Calculated properties

PBE gives Pb2SnSe3 in P-3m1 a bulk modulus of 47 GPa. LDA predicts that B4N3P in P-6m2 has a calculated band gap of 0.3 eV. r2SCAN gives Mg4ZrSnO8 in P2/m (+4.5% biaxial strain in the (001) plane, other dimensions held) a calculated smallest direct gap of 3.568 eV. PBEsol predicts that cubic perovskite strontium zirconate has an energy relative to the Cmcm structure of 44.33 meV/atom. r2SCAN gives ordered ZnS0.5Se0.5 in P3m1 (biaxially strained by -1.6% in the (0001) plane) a volume of 21 Å³ per atom. MACE-MPA-0 (machine-learned potential) gives hcp magnesium in P6_3/mmc (+2.25% uniaxial strain parallel to [11-20]) a lowest optical phonon at the zone centre (negative if imaginary) of 117.0 cm⁻¹. r2SCAN+D4 gives a freestanding sheet of ordered AlSe0.5S0.5 an ionization energy of 6.3 eV. When Ru (P63/mmc) at ambient pressure is measured, the band gap is 0 eV (a metal, no gap). MS2 gives Ru (ruthenium) (at 10 GPa) a calculated band gap of 0.0 eV. LDA predicts that Pt2AuAg in P2/m (+1.8% shear strain between [010] and [001]) has a calculated band gap of 0.0 eV. PBE predicts that orthorhombic PVO4 in Cmcm (remark: not the ground state) has a lowest optical phonon at the zone centre (negative if imaginary) of 185.0 cm⁻¹. PBE predicts that CoPdGe in P3m1 has a volume of 14 Å³ per atom. LDA predicts that Zr4CoIr3Sb4 in P-43m (remark: without LO-TO splitting) has a highest zone-center phonon of 253 cm⁻¹. MACE-MPA-0 (machine-learned potential) gives Ge4SeSTe2 in P2/m a shear modulus (Hill average) of 32.60 GPa, a Young's modulus (Hill average) of 81.96 GPa, a Poisson's ratio (Hill average) of 0.257, a longitudinal speed of sound in a polycrystal of 4.200 km/s, a transverse speed of sound in a polycrystal of 2.402 km/s and an elastic Debye temperature of 275.0 K. MACE-MPA-0 (machine-learned potential) gives In2GaAlSb4 in Pmm2 (-1% uniaxial strain along [010]) a volume of 33 Å³ per atom. PBEsol predicts that Fe3Ag3Sb2 in P4mm has a density of states within about 0.2 eV of the Fermi level of 0.502 states/eV per atom, a spin polarisation near the Fermi level of -13.46 % and a largest spin moment on one atom of 2.505 μB. GW (G0W0@PBE) predicts that LiAuClI in Pmm2 has a calculated smallest direct gap of 2.425 eV. PBE gives MnFe2Ni9 in Cmmm a density of states within about 0.4 eV of the Fermi level of 0.793 states/eV per atom, a spin polarisation near the Fermi level of -34.34 % and a largest spin moment on one atom of 3.183 μB. GFN1-xTB (tight binding) predicts that ordered InP0.2As0.8 in I-4m2 (remark: without LO-TO splitting) has a highest zone-center phonon of 334 cm⁻¹. In experiments on Al2SiO5 (P-1), the band gap is 9.4 eV (kyanite, 300 K, normal-incidence specular reflectance). r2SCAN gives kyanite (Al2SiO5) in P-1 a calculated smallest direct gap of 6.226 eV. PBEsol predicts that TiSn2Si3O12 in P2 (biaxially strained by -1% in the (100) plane) has an energy relative to the unstrained cell of 0.464 meV/atom and a mean in-plane stress, positive in tension of -0.476 GPa. In experiments on unstrained GeS0.5Se0.5 (alloy, Pnma), the band gap is 1.28 eV (optical absorption). rVV10 predicts that ordered GeS0.5Se0.5 in Pmn2_1 (shear strain of +2.4% between the [100] and [001] directions) has a calculated band gap of 0.9 eV. SevenNet-0 (machine-learned potential) gives Ta3Al3C5 in P6_3/mmc a shear modulus (Hill average) of 98.11 GPa, a Young's modulus (Hill average) of 254.5 GPa, an elastic constant C11 of 367.1 GPa, an elastic constant C12 of 176.4 GPa, an elastic constant C13 of 132.5 GPa and an elastic constant C33 of 289.2 GPa. PBEsol predicts that Y3Ni13B2 in P6/mmm has a volume of 12 Å³ per atom. As measured, unstrained PbSe (Fm-3m) has a band gap of 0.27 eV (approximate). PBEsol gives rock-salt lead selenide (biaxially strained by -1% in the (001) plane) a calculated band gap of 0.2 eV. r2SCAN gives Pb2SnTiO6 in R3m a hole mass (harmonic mean over directions) of 0.748 m_e. GLLB-SC predicts that TlPbCl2Br in Pmma (at 6 GPa) has a calculated smallest direct gap of 2.981 eV. rVV10 predicts that PdSeS in P2_1/c (+1% uniaxial strain parallel to [001]) has a lattice constant a of 5.716 Å, a lattice constant b of 5.818 Å, a lattice constant c of 7.734 Å, a density of 5.619 g/cm³, a mean distance to the nearest neighbour of 2.323 Å and a shortest distance from S to its first shell of neighbours of 2.140 Å. PBE gives ordered MgS0.875Se0.125 in P3m1 (-1% uniaxial strain parallel to [1-100]) a calculated band gap of 2.6 eV. r2SCAN gives Y2Sc3AlN6 in C2/m a volume of 12 Å³ per atom. PBEsol predicts that SrBaZr2O6 in P4/mmm (remark: doubtful) has a hole mass (harmonic mean over directions) of 1.227 m_e. PBEsol predicts that CaMgOS in R3m (at 5 GPa) has a change in volume of -5.029 %. PBEsol gives HfZrNb2O8 in Pmm2 (biaxially strained by -1% in the (001) plane) a longest distance from Nb to its first shell of neighbours of 2.392 Å and a strain normal to the (001) plane of 0.666 %.